DFT results

* tetraindium tritelluride (Pnnm): r²SCAN B0 25 GPa
* AlZrCo2 (Fm-3m): r²SCAN B0 150 GPa
* Zr3MgN4 (I4/mmm): r²SCAN B0 240 GPa
* Sn2InS4 (R-3m): r²SCAN B0 33 GPa
* TaGaSrO5 (C2/c): r²SCAN B0 119 GPa
* CrVO4-type InPO4 (Cmcm): r²SCAN+rVV10 B0 104 GPa; vs experimental value: bulk modulus 97 GPa (powder, synchrotron XRD in a diamond anvil cell)
* Sc6SbS5 (C2/m): r²SCAN B0 96 GPa
* In2Mg3Se6 (R3): r²SCAN+rVV10 B0 35 GPa
* ZnCdTe2 (I-42d): r²SCAN+rVV10 B0 47 GPa
* ZrCuNaS3 (Pnma): r²SCAN B0 43 GPa
* perovskite VTmO3: r²SCAN B0 207 GPa
* AlCsS2 (C2/c): r²SCAN B0 31 GPa